RPBE gives PdBi2 (space group I4/mmm) (remark: without dispersion, so weakly bound layers or chains may lie too far apart; the lattice has imaginary phonons at 295 K in one or more functionals) an a of 3.449 angstrom and a unit-cell parameter c of 13.282 angstrom. As measured, PdBi2 (I4/mmm) has a = 3.369, c = 12.98 Å (tetragonal beta phase, single crystal, X-ray diffraction).
GGA-PBEsol predicts that wurtzite ZnS (stress-free) has a lattice constant a of 3.782 angstrom and a c lattice parameter of 6.209 angstrom.
r²SCAN gives wurtzite-type Al0.75Sc0.25N with yttrium substituted on 16.7% of the cation sites ((0001) film, +2% biaxial strain, one Al28Sc12Y8N48 SQS) (remark: not checked against measurements) a lattice constant a of 3.421 angstrom and a c lattice parameter of 4.944 angstrom.
r²SCAN gives zinc-blende-type AlN alloyed with Mg and Mo at cation fractions of 12.5% and 4.17%, respectively (zero pressure, one Al40Mg6Mo2N48 SQS) (remark: not checked against measurements) a lattice constant a of 4.430 angstrom.
HSE predicts that wurtzite-structure Al0.75Sc0.25N containing 2.08 at.% magnesium and 2.08 at.% silicon relative to total cations (zero pressure, one Al34Sc12SiMgN48 SQS) (remark: not checked against measurements) has a lattice constant a of 3.220 angstrom and a c lattice parameter of 5.006 angstrom.
GGA-PBEsol gives a superlattice of alternating (111) layers of rock-salt MgO and BeO (4 and 2 cation planes in turn, stress-free, space group Cm, pseudocubic axes a ≤ b ≤ c) (remark: not checked against measurements; the rock-salt cell is partly reconstructed; functionals give different space groups) an a of 3.895 angstrom, a cell length b of 4.242 angstrom, a unit cell parameter c of 4.280 angstrom, a V_cell/Z of 17.63 Å^3 and a largest deviation of α, β or γ from 90° of 4.0 °.
DFT-LDA gives rs-ZnO with 8.33 cation% Ca (zero pressure, one Zn44Ca4O48 SQS) (remark: not checked against measurements) a lattice constant a of 4.254 angstrom.
DFT-LDA gives Sc-doped layered hexagonal AlN (16.7% of cation sites, layers held flat) (in-plane lattice fixed to that of wurtzite (0001) at +1% biaxial strain, one Al40Sc8N48 special quasirandom structure) (remark: not checked against measurements) a lattice constant a of 3.194 angstrom and a c lattice parameter of 4.338 angstrom.